First-principles data

CaB2O4(I) was studied in r²SCAN, where its formation energy from the elements equals -2.91 eV per atom. Experiment gives it a formation enthalpy of -2077 kJ/mol (298 K).
Chevrel phase Mo6CeS8 was studied in r²SCAN, where its formation energy from the elements equals -1.10 eV per atom.
Nd2LaNa3Te6 (#12) was studied in r2SCAN+rVV10, where its formation energy from the elements equals -1.60 eV per atom.
Within r²SCAN, ZrS (#129) is found to have a formation energy from the elements of -1.66 eV per atom.
V2Cu3Bi4O14 (#2) was studied in r²SCAN, where its formation energy from the elements equals -1.59 eV per atom.
Zn2FeCr3O8 (R-3m) was studied in r2SCAN+U, where its formation energy from the elements equals -2.12 eV per atom.
SrCaO2 (R-3m) was studied in r²SCAN, where its formation energy from the elements equals -3.07 eV per atom.
KAgNpS3 (Cmcm) was studied in r²SCAN, where its formation energy from the elements equals -1.45 eV per atom.
Within r²SCAN, hexagonal MgB2 is found to have a formation energy from the elements of -0.18 eV per atom. Experimentally, it has a formation enthalpy of -55.66 kJ/mol (calorimetry).
Y10Mn13C18 (I-43m) was studied in r²SCAN, where its formation energy from the elements equals -0.35 eV per atom.
Within r²SCAN, γ-SnF2 (#92) is found to have a formation energy from the elements of -2.40 eV per atom. When SnF2 (C2/c) is measured, the formation enthalpy is -648.5 kJ/mol, or -2.24 eV/atom (298.15 K).
Within r²SCAN, Cr2MgSe4 (#227) is found to have a formation energy from the elements of -1.03 eV per atom.
Within r²SCAN, BaMg3(CO3)4 (R32) is found to have a formation energy from the elements of -2.23 eV per atom.
SrAsF7 (#2) was studied in r²SCAN, where its formation energy from the elements equals -2.99 eV per atom.
Within r2SCAN+rVV10, SnCdCuAgSe4 (#82) is found to have a formation energy from the elements of -0.40 eV per atom.
Within r²SCAN, RbMgCO3F (#189) is found to have a formation energy from the elements of -2.45 eV per atom.
Within r2SCAN+rVV10, PdPb2Cl6 (#14) is found to have a formation energy from the elements of -1.21 eV per atom.
Within r²SCAN, Li3Al(BO3)2 (P-1) is found to have a formation energy from the elements of -2.68 eV per atom.
Within r2SCAN+rVV10, Sb8S9 (#166) is found to have a formation energy from the elements of -0.20 eV per atom.
Within r²SCAN, HgYb (#221) is found to have a formation energy from the elements of -0.65 eV per atom.
BaBiO3 (Pm-3m) was studied in r²SCAN, where its formation energy from the elements equals -1.97 eV per atom.
Within r²SCAN, BaHCl (#129) is found to have a formation energy from the elements of -1.86 eV per atom.
Within r2SCAN+U+rVV10, CrIn2F5 (#2) is found to have a formation energy from the elements of -2.45 eV per atom.
Within r2SCAN+rVV10, SnBa2Te2S2 (#11) is found to have a formation energy from the elements of -1.53 eV per atom.
TaAgCs2S4 (#70) was studied in r2SCAN+rVV10, where its formation energy from the elements equals -1.25 eV per atom.
KSr(CO3)F (P-6m2) was studied in r²SCAN, where its formation energy from the elements equals -2.60 eV per atom.
AlY2F9 (#164) was studied in r²SCAN, where its formation energy from the elements equals -4.21 eV per atom.
Within r2SCAN+U, MoTaMgO6 (#102) is found to have a formation energy from the elements of -2.72 eV per atom.
ScCrO3 (Pnma) was studied in r2SCAN+U, where its formation energy from the elements equals -3.14 eV per atom.
Sr6InCrB6O18 (#148) was studied in r2SCAN+U, where its formation energy from the elements equals -2.99 eV per atom.
Sr5TeSe4 (I4/m) was studied in r2SCAN+rVV10, where its formation energy from the elements equals -2.30 eV per atom.
GaInZnSe4 (#82) was studied in r2SCAN+rVV10, where its formation energy from the elements equals -0.75 eV per atom.